Calculated properties

Calculations on a neutral Sn-on-Te antisite defect (next to 1 Ca, 3 Pb and 2 Sn) in SnPb2CaTe4 (space group P2/m) (periodic cell with 32 atoms) with r²SCAN yield a mean outward displacement of first-shell atoms from the defect site of -0.099 Å and a largest host-atom relaxation distance of 0.227 Å.

With r²SCAN, we obtain for CoLiNa2H6(110) surface (space group Fm-3m) (film 9.9 angstroms in thickness) an E_vac − E_VBM of 4.7 eV.

Calculations on the neutral Sb self-interstitial in Ga6P3As2Sb (space group Pmm2) (periodic cell with 24 atoms) with r²SCAN yield a largest host-atom relaxation distance of 1.964 Å.

With SevenNet-l3i5 (machine-learned potential), we obtain for Nb7HfC6Si2 (space group P3m1) a bulk modulus of 206 GPa.

With PET-OMat-S (machine-learned potential), we obtain for Ag2CeK2S4 (space group C2/m) a volume per atom of 25 A^3/atom.

With TASK, we obtain for BiCa8Sb5 (space group I-4) a N(E) within ~0.4 eV of EF of 0.565 states/eV per atom.

With DD-r²SCANH, we obtain for an In dopant on a Zn site in ZnN6 (space group P1) (site fraction 1/4) (remark: doubtful) a theoretical maximum bandgap in the neighbourhood of the Fermi energy of 3.011 eV.

With PBEsol, we obtain for Ag4B4TeSSe6 (space group P1) a median optical excitation energy of 4.423 eV and an energy of mixing ΔE_mix (reference states: Ag2B2SSe3 and Ag2B2TeSe3, both in space group P1) of -1.955 meV atom⁻¹.

Calculations on a neutral Sb-on-Zn antisite in Cs2K2ZnSb2 (space group R-3m) (28-atom cell, from the pure elements) with HSE06 (remark: doubtful: it includes the strain energy of another functional's geometry) yield a formation energy of 0.5 eV.

Calculations on a Pt dopant on an Ag site (13-fold site) in CuAg2 (space group P4/nmm) (site fraction 1/16) with PET-OMAD-S (machine-learned potential) yield a substitution energy E_sub of -0.4 eV.

Calculations on the (100) surface of TiAl6 (space group C2/m) (14.2 Å film) with HSEsol yield a WF of 3.9 eV.

Calculations on beta-PtO2 (space group Pnnm) with HSE06 yield a theoretical electronic band gap of 2.0 eV. Experimentally, PtO2 (P-3m1) has a band gap of 1.8 eV (nanostructure, quoted from Jin et al.).

With AM05, we obtain for Mo4Nb3 (space group R3m) a N(E) within ~0.4 eV of EF of 0.574 states/eV per atom.

With HSE12, we obtain for the (11-20) surface of Cd3ZnSTe3 (space group R3m) (4.4 Å film) a theoretical electronic band gap of 3.2 eV.

With PET-MAD-S 1.6 (machine-learned potential), we obtain for Pt5Sc2Ge (space group Pbam) an arithmetic mean of the Voigt and Reuss shear moduli of 55.78 GPa, a Hill Young's modulus EH of 150.0 GPa and a Poisson's ratio νH in the Hill approximation of 0.345.

Calculations on Ga4Rh5Fe (space group P4/mmm) with SevenNet-0 (machine-learned potential) yield a formation energy from the elements of -0.6 eV per atom.

With PBEsol, we obtain for a (110) film of Ca3Sr4 (thickness ≈ 10 Å, indexed as {110} in the underlying cubic cell, Ba substituted for the outermost Ca) a theoretical electronic band gap of 0.0 eV.

Calculations on a neutral S monovacancy (next to 1 Ta and 2 Zr) in ZrTaS4 (space group P2/m) (pure-element reservoirs, 24-atom supercell) with r²SCAN+D3(BJ) yield a formation energy of 3.7 eV.

Calculations on the (101) surface of AuGaSe2 (space group P42/m) (4.4 Å film) with HSEsol yield an electron affinity χ of 3.2 eV.

Calculations on Ni2CoMn (space group P4/mmm) with PBEsol (remark: doubtful) yield a spin polarization around the Fermi energy of 19.59 %.

Calculations on Ag substituting for Cu in Ba2CuO4 (space group I4/mmm) (1 in 5) with HSE06 (remark: doubtful: the cells may differ in a second way, such as a distortion that only some of them made, so their differences needn't come from the stated change) yield a N(E) within ~0.4 eV of EF of 0.104 states/eV per atom.

With N12, we obtain for the (110) surface of CoV (space group Pm-3m) (12.1 Å film) a WF of 4.3 eV.

With PBEsol, we obtain for PdSr3Ba2(010) surface (space group Immm) (film 11.9 angstroms in thickness) a WF of 2.5 eV.

Calculations on the (100) surface of NbFeNi2 (space group I4/mmm) (3.6 Å film) with HSEsol yield a net spin moment of 0.7 Bohr magnetons per atom.

With LDA, we obtain for Ni3Fe2Mn (space group C2/m) a net spin moment of 1.6 Bohr magnetons per atom.

Calculations on a sheet of Sb6S4Te5 (space group Cm) (1-layer-thick film) with r²SCAN+rVV10+SOC (remark: doubtful: it includes the strain energy of another functional's geometry) yield a formation energy from the elements of -0.1 eV per atom.

With PBEsol, we obtain for Ga3Mn3Pt2PdBa3 (space group Cm) a formation energy from the elements of -0.3 eV per atom.

Calculations on Cu2SiSe3(100) surface (space group Cmc2_1) (film 17.2 angstroms in thickness) with r²SCAN+D4 yield an electron affinity χ of 3.7 eV.

Calculations on a Ca dopant on a Ti site in A15 PtTi3 (site fraction 1/24) with MACE-MPA-0 (machine-learned potential) yield a substitution energy E_sub of 2.5 eV.

With r²SCAN+rVV10, we obtain for CoNb4As (space group P4/mcc) a volume per atom of 16 A^3/atom.

Calculations on As substituting for Bi in YBiO3 (space group C2/c) (1 in 8) with SOGGA (remark: doubtful: it includes the strain energy of another functional's geometry) yield a substitution energy E_sub of -0.1 eV.

With GAM, we obtain for B3 BeS a volume per atom of 15 A^3/atom.